DFT results

[r2SCAN+D3(BJ)] Sc6S5 in C2/m, (110) surface, 5.2 Å film: calculated band gap = 0.00 eV
[HSE03] Cs2Rh2NiS4 in Fmmm, orthorhombic, (110) surface, 7.6-Å-thick slab: calculated band gap = 0.00 eV
[MS-B86bl] AgCu8 in R-3, rhombohedral: calculated band gap = 0.00 eV
[HSEsol+SOC] Ta5Ru in P4/mmm, tetragonal, (110) surface, 4.5-Å-thick slab: calculated band gap = 0.00 eV
[hybrid DFT (HSE06)] BaNiGa2 in Cmcm: calculated band gap = 0.00 eV
[HLE17] Zn2SiO4 in I-42m, (100) surface, 11.8 Å film: calculated band gap = 3.39 eV; vs observed: bulk Zn2SiO4 (willemite, R-3): band gap = 5.4 eV
[N12-SX] Cs2HgF4 in I4/mmm, tetragonal, (001) surface, 7.1-Å-thick slab: calculated band gap = 3.76 eV
[HSE06+D3] LaFAt2 in R3m, rhombohedral: calculated band gap = 3.11 eV
[DFT (r2SCAN)] InGaS2 in P21/m, (010) surface, 7.3 Å film: calculated band gap = 2.00 eV
[MS1] Mg2IrSi2 in P4/mbm, tetragonal: calculated band gap = 0.00 eV
[HISS] Rb2N3I in P4/mbm, (100) surface, 15.5 Å film: calculated band gap = 5.30 eV
[hybrid DFT (HSE06)] Hf2Ti4In2C in I4/mmm, tetragonal: calculated band gap = 0.00 eV
[r2SCAN-L] Mg3Lu3Ir2Au in P-62m, hexagonal: calculated band gap = 0.00 eV
[hybrid DFT (HSE06)] Cs2K2Na4Te3Se in Pm, monoclinic: calculated band gap = 2.63 eV
[r2SCAN+D3(BJ)] Ga2AlNP2 in I-4m2, tetragonal, (100) surface, 5.5-Å-thick slab: calculated band gap = 0.62 eV
[HSE06+D3(BJ)] Nb2TeSe5 in Pm, monoclinic: calculated band gap = 0.00 eV
[optPBE-vdW] Zr3Al2O in P4132, cubic, (001) surface, 3.7-Å-thick slab: calculated band gap = 0.00 eV
[HISS] Ta2W2VC5 in I4/mmm, tetragonal, (110) surface, 6.5-Å-thick slab: calculated band gap = 0.00 eV
[DFT (r2SCAN)] InNO2 in P3121: calculated band gap = 0.94 eV
[HSEsol] HfTaS3Se in Pm, monoclinic, free-standing 2D crystal, 3-layer: calculated band gap = 0.00 eV
[BEEF-vdW] La3Co2Ge4 in C2/m, monoclinic, (010) surface, 8.3-Å-thick slab: calculated band gap = 0.00 eV
[HISS] Mg3RuRh2Sn3 in P-62m: calculated band gap = 0.00 eV
[hybrid DFT (HSE06)] In4GaP3Sb2 in Imm2, orthorhombic: calculated band gap = 0.44 eV
[PBEsol+DMFT] hexagonal FeNiGe, (10-10) surface, 10.4-Å-thick slab (remark: not the ground state): calculated band gap = 0.00 eV
[HISS] GaO in Immm, orthorhombic: calculated band gap = 3.76 eV
[hybrid DFT (HSE06)] Mg2Cd2HgTe5 in Imm2, orthorhombic, (100) surface, 6.9-Å-thick slab: calculated band gap = 2.46 eV
[rVV10] Ta2Te2Se in C2/m, monoclinic, free-standing 2D crystal, 1 layer thick: calculated band gap = 0.00 eV
[HISS] Hf3Zn2 in P4/mmm, tetragonal, (101) surface, 9.5-Å-thick slab: calculated band gap = 0.00 eV
[hybrid DFT (HSE06)] Ru2CoNi2Al3 in R3m, (11-20) surface, 4.1 Å film: calculated band gap = 0.00 eV
[HISS] In4Ga in P-1: calculated band gap = 0.00 eV
[PBEsol0] LiAlSe2 in I-42d: calculated band gap = 4.55 eV; vs observed: LiAlSe2 (Pna21): band gap = 3.6 eV (powder, optical band gap)
[LAK] Na2Sb2SeS3 in Pm, monoclinic: calculated band gap = 1.48 eV